{"compound": "Hf5ZrN6", "space_group": "C2/m", "method": "PET-OMAD-S (machine-learned potential)", "volume [Å³ per atom]": 11.4}
{"compound": "HgZn3S4", "space_group": "Pm", "method": "PBEsol", "remark": "doubtful", "mean electronic relative permittivity": 6.888, "long-wavelength refractive index (mean over directions)": 2.625}
{"compound": "PbCaSb4O12", "space_group": "P-31m", "system": "under uniaxial strain of +1% in the [1-100] direction", "method": "PBEsol", "energy relative to the unstrained cell [meV/atom]": 0.609, "uniaxial stress, positive in tension [GPa]": 1.656}
{"compound": "Hf3TiAl2C2", "space_group": "P-3m1", "system": "+1.5% biaxial strain in the (0001) plane", "method": "PBEsol", "volume [Å³ per atom]": 16.0}
{"compound": "AlTaO4", "space_group": "Pc", "method": "HSE06", "theoretical band gap [eV]": 4.93}
{"compound": "ScCo4Si", "space_group": "P-6m2", "method": "MACE-MPA-0 (machine-learned potential)", "volume [Å³ per atom]": 13.0}
{"compound": "β-CuBr", "space_group": "P63mc", "method": "r2SCAN+D3(BJ)", "volume [Å³ per atom]": 22.2, "experiment": "volume = 23.77 Å³/atom (diffraction)"}
{"compound": "Sn3Ge4Si3", "space_group": "Cm", "system": "(11-20) in-plane biaxial strain of +3%, no out-of-plane cell relaxation", "method": "PBEsol", "energy relative to the unstrained cell [meV/atom]": 19.21, "mean in-plane stress, positive in tension [GPa]": 3.838}
{"compound": "Si5C3", "space_group": "Pm", "system": "at p = 3 GPa", "method": "r2SCAN", "lattice constant a [Å]": 4.963, "lattice constant b [Å]": 2.744, "lattice constant c [Å]": 6.887, "density [g/cm³]": 3.204, "mean distance to the nearest neighbour [Å]": 1.841, "shortest distance from Si to its first shell of neighbours [Å]": 1.836}
{"compound": "CrFe4", "space_group": "C2/m", "method": "MACE-MPA-0 (machine-learned potential)", "lowest optical phonon at the zone centre (negative if imaginary) [cm⁻¹]": 143.8}
{"compound": "Mn3Ir", "space_group": "P63/mmc", "system": "under uniaxial strain of +1.5% in the [1-100] direction", "method": "PBE", "density of states within about 0.2 eV of the Fermi level [states/eV per atom]": 1.105, "energy relative to the unstrained cell [meV/atom]": 2.759, "uniaxial stress, positive in tension [GPa]": 5.443}
{"compound": "Ti8Si5Ge3", "space_group": "C2/m", "system": "(100) plane strained biaxially by -1%", "method": "MACE-MPA-0 (machine-learned potential)", "volume [Å³ per atom]": 15.1}
{"compound": "PdPbBi", "space_group": "I4mm", "system": "(001) plane strained biaxially by +1.5%", "method": "optB88-vdW", "density of states at the Fermi level [states/eV per atom]": 0.449, "mean Fermi velocity [10⁵ m/s]": 8.229, "energy relative to the unstrained cell [meV/atom]": 3.406, "mean in-plane stress, positive in tension [GPa]": 1.299}
{"compound": "BaNi2GeSi", "space_group": "I4mm", "method": "PBE", "density [g/cm³]": 5.820, "mean distance to the nearest neighbour [Å]": 2.542, "lattice constant a [Å]": 4.189, "lattice constant c [Å]": 11.56, "mean distance from the Si site to its 4 nearest neighbours [Å]": 2.284}
{"compound": "NbMoAl4", "space_group": "F222", "system": "at 15 GPa", "method": "PBEsol", "density of states within about 0.2 eV of the Fermi level [states/eV per atom]": 0.752}
{"compound": "CdZnTe2", "space_group": "R-3m", "method": "PBE", "density [g/cm³]": 6.824, "mean distance to the nearest neighbour [Å]": 2.941, "lattice constant a [Å]": 4.189, "lattice constant c [Å]": 20.80, "mean distance from the Cd site to its 6 nearest neighbours [Å]": 3.051}
{"compound": "NiCdIn8", "space_group": "C222", "method": "PBEsol", "volume [Å³ per atom]": 23.8}
{"compound": "NbMoS4", "space_group": "P-6m2", "system": "+1.5% uniaxial strain along [11-20], other dimensions held", "method": "PBE+D3(BJ)", "density of states within about 0.2 eV of the Fermi level [states/eV per atom]": 0.436, "energy relative to the unstrained cell [meV/atom]": 2.102, "uniaxial stress, positive in tension [GPa]": 2.851}
{"compound": "Nb2Mo3", "space_group": "C2/m", "system": "under uniaxial strain of +1% in the [100] direction", "method": "PBEsol", "density of states within about 0.2 eV of the Fermi level [states/eV per atom]": 0.546, "energy relative to the unstrained cell [meV/atom]": 1.058, "uniaxial stress, positive in tension [GPa]": 1.947}
{"compound": "ZnSc2S2Se2", "space_group": "Cmm2", "method": "LDA", "transverse speed of sound in a polycrystal [km/s]": 1.606, "elastic Debye temperature [K]": 186.1}
{"compound": "Al2PAs", "space_group": "P-4m2", "system": "lattice fixed to that of Ga2PAs", "method": "PBEsol", "electron effective mass [electron masses]": 0.29}
{"compound": "trigonal K3NaCr2O8", "system": "under uniaxial strain of +1% in the [0001] direction", "method": "PBEsol", "remark": "doubtful", "hole mass (harmonic mean over directions) [m_e]": 4.128}
{"compound": "LaPd5", "space_group": "P6/mmm", "method": "MACE-MPA-0 (machine-learned potential)", "volume [Å³ per atom]": 19.1, "experiment": "volume = 17.97 Å³/atom (diffraction)"}
{"compound": "Nb2S3Se", "space_group": "P3m1", "method": "r2SCAN", "density of states within about 0.2 eV of the Fermi level [states/eV per atom]": 0.863}
{"compound": "W2S3Se", "space_group": "P3m1", "system": "(0001) plane strained biaxially by -2.4%", "method": "PBE+D3(BJ)", "static dielectric constant": 12.2}
{"compound": "LiSbTi2S6", "space_group": "R3", "system": "under uniaxial strain of +1.5% in the [0001] direction", "method": "PBE", "lattice constant a [Å]": 6.253, "lattice constant c [Å]": 18.11, "density [g/cm³]": 3.387, "mean distance to the nearest neighbour [Å]": 2.430, "shortest distance from S to its first shell of neighbours [Å]": 2.370, "longest distance from S to its first shell of neighbours [Å]": 2.825}
{"compound": "Ga2NP", "space_group": "P-4m2", "method": "PBE", "lowest optical phonon at the zone centre (negative if imaginary) [cm⁻¹]": 126.9}
{"compound": "PbPtSe4", "system": "sheet", "method": "HSE06", "theoretical band gap [eV]": 0.49}
{"compound": "CuAu-I-type Ga2SbAs", "method": "LDA", "shear modulus (Hill average) [GPa]": 36.33, "Young's modulus (Hill average) [GPa]": 91.05, "elastic constant C11 [GPa]": 115.7, "elastic constant C12 [GPa]": 24.48, "elastic constant C13 [GPa]": 44.13, "elastic constant C33 [GPa]": 95.81}
{"compound": "CdZn2Te3", "space_group": "C2221", "method": "PET-OMAD-S+D3(BJ) (machine-learned potential)", "volume [Å³ per atom]": 28.8}
{"compound": "cubic PdSe2", "system": "initially in the pyrite phase", "method": "r2SCAN+rVV10", "bulk modulus [GPa]": 98}
{"compound": "CrPtS4", "space_group": "P2/m", "system": "(100) plane strained biaxially by +3%", "method": "rVV10", "lattice constant a [Å]": 4.951, "lattice constant b [Å]": 3.656, "lattice constant c [Å]": 6.268, "density [g/cm³]": 5.493, "mean distance to the nearest neighbour [Å]": 2.427, "shortest distance from Cr to its first shell of neighbours [Å]": 2.420}